DFT results

Compound; Space group; expt.; Theory; Remark; Result
YAuGe; P63mc, No. 186; -; HSE; -; formation energy -0.92 eV/atom
Tl2Hg3Se4; C2/c, No. 15; -; RPBE; it relaxed far from the starting structure; "a 13.921 Å; lattice constant b 6.932 Å; c-axis lattice parameter 18.029 Å; angle between the a and c axes 112.55 degrees"
spinel CdFe2O4; Fd-3m, No. 227; -; r²SCAN; -; cohesive energy per atom 4.63 eV/atom
211 MAX phase V2AlC; -; -; SCAN; the same as without the splitting, since it is a metal in SCAN; NAC-corrected ω_max at Γ 706 cm^-1
Ba2EuSbO6; Fm-3m, No. 225; -; r2SCAN+rVV10; -; spin magnetic moment of Eu 5.89 Bohr magnetons
scacchite (MnCl2); R-3m; cohesive energy 3.5 eV per atom (heats of formation); r²SCAN; -; cohesive energy per atom 3.56 eV/atom
VCl3; R-3; VCl3 (R-3): band gap 2.08 eV (film, 1 layer, 4.3 K, scanning tunnelling spectroscopy); r2SCAN0; -; calculated direct gap E_g^dir 3.82 eV
Li3N; P6/mmm; volume 11.36 Å³/atom (diffraction); vdW-DF3-opt2; -; mean atomic volume 10.9 Å³ per atom
AlAs; -; shear modulus 42.4 GPa, Young's modulus 116 GPa, Poisson's ratio 0.27, C11 120 GPa, C12 57.2 GPa (zinc blende, 300 K); optB86b-vdW; -; "isotropic shear modulus 40.8 GPa; orientation-averaged Young's modulus 102 GPa; isotropic Poisson's ratio 0.257; elastic constant C11 107 GPa; elastic constant C12 51.9 GPa; elastic constant C13 51.9 GPa"
zincblende BP; F-43m, No. 216; zone-centre LO phonon 828.9 cm⁻¹ (zincblende, 298 K, Raman scattering); revPBE; -; "NAC-corrected ω_max at Γ 797 cm^-1; zone-center LO phonon frequency 797 cm^-1"
BaGa2Si2O8; C2/c, No. 15; -; B3LYP; -; calculated direct gap E_g^dir 6.16 eV
LuNi2B2C; I4/mmm; -; r2SCAN+D4; -; bulk modulus 208 GPa